First-principles data

compound & symmetry & case & theory & computed band gap [eV] & experimental value \\
\hline
monoclinic MoV₂Nb & C2, #5 & - & HSE06 & 0.00 & - \\
monoclinic KCsH₂S₂ & Pm, #6 & (100) in-plane biaxial strain of -1% & PBEsol & 2.94 & - \\
β-vanadia & P2₁/m, #11 & - & HSE06+D3(BJ) & 3.02 & V2O5 (Pmmn): band gap = 2.1 eV \\
tetragonal zinc selenogallate & P4̄2m, #111 & - & HSE06 & 2.15 & ZnGa2Se4 (defective stannite, I-42m): band gap = 2.32 eV (single crystal, 298 K, optical absorption) \\
tetragonal La₂AsS & P4/mmm, #123 & - & HISS & 0.00 & - \\
tetragonal RuCaO₄ & I4₁/a, #88 & (001) in-plane biaxial strain of -1% & HSE06 & 2.03 & - \\
hexagonal NbCsS₂ & P6̄m2, #187 & - & SCAN & 0.34 & - \\
orthorhombic ZnCa₂O₃ & Immm, #71 & lattice parameters set to Sr₂ZnO₃ values & HSE06 & 2.43 & - \\
tetragonal Zn₂SeTe & P4̄m2, #115 & +0.5% axial strain in the [001] direction & r2SCAN+D3(BJ) & 1.51 & unstrained ZnSe0.5Te0.5 (alloy, F-43m): band gap = 2.3 eV \\
triclinic OsSi₄P₄ & P1, #1 & -3% axial strain in the [010] direction & HISS & 2.29 & - \\
tetragonal Au₂Pt₄MnMgN₂ & I4/mmm, #139 & lattice parameters set to MgMnNi₄Au₂N₂ values & HSE06 & 0.00 & - \\
tetragonal AuPd₂Zr & I4/mmm, #139 & - & HISS+SOC & 0.00 & - \\
orthorhombic Zn₂AuSrSi & Fmm2, #42 & - & r²SCAN & 0.00 & - \\
tetragonal Bi₂Na₂O₂SSe & P4mm, #99 & - & r²SCAN & 1.26 & - \\
monoclinic TiSrP₂O₈ & C2/m, #12 & - & DD-RSH-CAM & 6.66 & TiSrP2O8 (phase not stated): optical gap = 3.6 eV (UV absorption edge, UV-Vis absorption) \\
rhombohedral V₂CaBa₂O₈ & R3̄m, #166 & lattice parameters set to Ba₂SrV₂O₈ values & DD-r2SCANH & 6.81 & - \\
monoclinic InCaO₂Br & C2/m, #12 & - & HSE06 & 4.01 & - \\
tetragonal Al₂Mg₆Sr & P4/mmm, #123 & - & OFR2 & 0.00 & - \\
orthorhombic In₃NP₂ & Imm2, #44 & - & HSEsol & 0.17 & - \\
Ca2SSe & P4/mmm & on the lattice of Sr2SSe & HSE06 & 3.53 & - \\
monoclinic CuBaSi₂P₃ & P2₁/m, #11 & - & HSE06 & 1.13 & - \\
VPt & P4/mmm & - & WC & 0.00 & - \\
trigonal Mo₃TiS₄Te₄ & P3m1, #156 & +1% strain along [112̄0], no Poisson relaxation & HSE06+D3(BJ) & 0.00 & - \\
monoclinic Cd₂K₂OSe₂ & C2/m, #12 & +3% equibiaxial strain in (010), other strain components zero & PBEsol & 1.14 & - \\
cubic lithium magnesium nitride & F4̄3m, #216 & - & GLLB-SC & 4.61 & LiMgN (alloy, Fm-3m): band gap = 3.2 eV (photoacoustic spectroscopy) \\
InHCl & Immm & - & DSH & 4.21 & - \\
ilmenite cadmium metastannate & - & - & mBJ & 3.22 & band gap = 3.07 eV (ilmenite) \\
monoclinic TiP₄ & C2/m, #12 & - & HSE06 & 0.00 & - \\
6H-SiC & P63mc & - & DD-PBE0 & 3.02 & band gap = 3.0 eV (6H, UV-Vis-NIR transmission) \\
orthorhombic WScN₃ & Ama2, #40 & - & DD-RSH-CAM & 2.42 & - \\
hexagonal BiTiS₂ & P6̄m2, #187 & under +3.6% shear between [112̄0] and [0001] & HSE06 & 0.00 & - \\
PbTiO3 & R3m & - & HSE06 & 3.55 & - \\